DFT results

In the lab, Cu2MgSiS4 (Pmn21) shows a volume of 18.83 Å³/atom (293 K, diffraction). tetragonal Cu2MgSiS4 (I-42m, No. 121) was studied in r²SCAN+rVV10, where its atomic volume equals 18 Å3/atom. When C2H6N4S2 (C2/c) is measured, the volume is 11.44 Å³/atom (diffraction). Within r²SCAN+rVV10, monoclinic C2H6N4S2 (C2/c, No. 15) is found to have an atomic volume of 11 Å3/atom. tetragonal Hf2TaRu5B2 (P4/mbm, No. 127) was studied in r2SCAN, where its atomic volume equals 14 Å3/atom. Within r²SCAN+rVV10, rhombohedral GdBiS3 (R3c, No. 161) is found to have an atomic volume of 27 Å3/atom.